Computed values

1. Cr3FeO6 (space group R3): PBEsol+U calculated band gap 1.76 eV
2. FePdAs2Se2 (space group P2_1, no. 4), +4.5% shear strain between [100] and [010]: PBEsol strain energy per atom 7.303 meV/atom, shearing stress (τ) 3.105 GPa
3. In2PBr, sheet: PBE electron affinity (EA) 5.34 eV
4. Ga4N3As (space group Pmm2, no. 25), +1.5% shear strain between [010] and [100]: PBEsol+D3 near-Fermi-level density of states (DOS, window half-width ≈ 0.2 eV) 0.087 states/eV per atom
5. double perovskite Cs2NaLaCl6: HSE06@PBE calculated band gap 6.70 eV
6. trigonal Se (space group P3221), +6.75% shear strain between [1-100] and [0001]: PBE+D3(BJ) CBM effective mass 0.10 m_e
7. Co4NiSi10 (space group R-3m, no. 166): MACE-MPA-0 (machine-learned potential) lowest optical phonon frequency at Γ (imaginary shown as negative) 69.14 1/cm
8. GaBP2 (space group P3m1, no. 156), +2% uniaxial strain along [0001], other dimensions held: PET-MAD-S 1.6 (machine-learned potential) lowest optical phonon frequency at Γ (imaginary shown as negative) 139.5 1/cm
9. PtGe (space group P2_13, no. 198): PBEsol E_form -0.34 eV per atom [expt.: PtGe (Pnma): formation enthalpy -91 kJ/mol (by direct synthesis calorimetry)]
10. ordered WSe1.5Te0.5, two-dimensional structure, +1.6% biaxial strain in its plane: PBE (remark: doubtful) electron affinity (EA) 3.59 eV
11. ordered Zr0.5Hf0.5Si (space group P2_1/m, no. 11): PBEsol average distance from the Hf site to its 7 nearest neighbors 2.750 Å
12. Pb3Si5 (space group C222, no. 21): PET-MAD-S 1.6 (machine-learned potential) E_form 0.42 eV per atom
13. Hf4Al2CN (space group P-3m1, no. 164): PET-OMat-S (machine-learned potential) E_form -0.92 eV per atom
14. CsCl-type MnPt: r2SCAN+rVV10 (remark: not the ground state; doubtful) near-Fermi-level density of states (DOS, window half-width ≈ 0.2 eV) 0.554 states/eV per atom, mean magnitude of the group velocity on the Fermi surface 4.823 10⁵ m/s, spin polarization around the Fermi energy -47.08 %
15. Ca2Sc2CAs2 (space group P-6m2, no. 187), +3.6% uniaxial strain along [0001]: PBEsol (remark: without LO-TO splitting) top zone-centre optical mode 414 1/cm
16. TaW6Mo (space group P2/m), -2% biaxial strain in the (001) plane: PBE+SOC near-Fermi-level density of states (DOS, window half-width ≈ 0.2 eV) 0.417 states/eV per atom
17. Sr2NiWO6 (space group P4/mcc): PBEsol (remark: not the ground state) net magnetization 0.13 μB/atom
18. WSiC2 (space group P3m1, no. 156): r2SCAN V/N 11.5 Å³/atom
19. WReSe3Te (space group Imm2, no. 44): PBE (remark: doubtful) near-Fermi-level density of states (DOS, window half-width ≈ 0.4 eV) 0.436 states/eV per atom, spin polarization around the Fermi energy 25.06 %
20. Pb4SSe2Te (space group Pm, no. 6): PBE calculated minimum direct band gap 1.113 eV
21. SrFe3Ti4O12 (space group Im-3): PBE+U lattice parameter a 7.580 Å
22. CdI2, two-dimensional structure: r2SCAN E_vac − E_VBM 6.70 eV
23. AgBiCl4, sheet, +1% uniaxial strain along a shortest lattice vector: LDA CBM effective mass 0.52 m_e
24. CrSe (space group P63/mmc): LAK V/N 19.5 Å³/atom [expt.: volume 17.69 Å³/atom (diffraction)]